{"formula": "tetragonal SnHfO2S", "sg": "P4/mmm", "xc": "PBE", "calculated bandgap [eV]": 0.71}
{"formula": "trigonal Mg3STe2", "sg": "P3m1", "xc": "HSE06@PBE", "calculated lowest direct bandgap [eV]": 2.457}
{"formula": "tetragonal EuNb2O6", "sg": "P4/mmm", "case": "+2% uniaxial strain along [001]", "xc": "PBEsol", "⟨ε_⊥⟩ [%]": -0.547}
{"formula": "rhombohedral P5Br2", "sg": "R-3m", "xc": "SCAN", "remark": "doubtful: it includes the strain energy of another functional's geometry", "formation enthalpy [eV atom⁻¹]": 0.23}
{"formula": "monoclinic MnVO2S2", "sg": "Pm", "case": "at 12 GPa", "xc": "PBEsol", "calculated bandgap [eV]": 0.00}
{"formula": "monoclinic Pt2GeSi", "sg": "P21/m", "xc": "r2SCAN+rVV10", "density of electronic states g(E) within roughly 0.2 eV on either side of the Fermi level [states/eV per atom]": 0.224}
{"formula": "hexagonal MoSeTe", "sg": "P63mc", "xc": "rev-vdW-DF2", "m_e* [mₑ]": 0.54}
{"formula": "orthorhombic ZnIn2Se4 (zinc indium selenide)", "sg": "Aem2", "xc": "r²SCAN", "remark": "doubtful", "harmonic average of the effective mass of holes over crystal directions [mₑ]": 0.310}
{"formula": "monoclinic Ge3Sn2SiN8", "sg": "Pm", "xc": "PET-OMat-S (machine-learned potential)", "incompressibility [GPa]": 151}
{"formula": "AlAsO4", "sg": "I-4", "case": "-1% uniaxial strain along [001]", "xc": "PET-OMat-S+D3(BJ) (machine-learned potential)", "volume [Å^3/atom]": 16.1, "experimental value": "unstrained AlAsO4 (P3121): volume 13.66 Å³/atom (diffraction)"}
{"formula": "orthorhombic PbCdS2", "sg": "Pmn21", "xc": "PET-MAD-S 1.6 (machine-learned potential)", "formation enthalpy [eV atom⁻¹]": -0.67}
{"formula": "MgO (magnesium monoxide)", "xc": "GW (G0W0@PBE)", "calculated bandgap [eV]": 7.15, "experimental value": "band gap 7.8 eV (direct)"}
{"formula": "orthorhombic RuSe2 (ruthenium diselenide)", "sg": "Pnnm", "case": "-2.4% uniaxial strain along [010]", "xc": "PBE", "calculated bandgap [eV]": 0.65, "experimental value": "unstrained RuSe2 (Pa-3): optical gap 1.0 eV (298 K)"}
{"formula": "hexagonal GeTiO4", "sg": "P-6m2", "case": "on the lattice of GeSiO4", "xc": "PBEsol", "avg. NN distance at the Ti site (4 neighbors) [Å]": 1.694}
{"formula": "trigonal SnSi3C2Ge2", "sg": "P3m1", "xc": "rev-vdW-DF2", "formation enthalpy [eV atom⁻¹]": 0.18}
{"formula": "monoclinic Rb2MnNiF8", "sg": "P21/c", "xc": "PBE+U", "volume [Å^3/atom]": 15.9}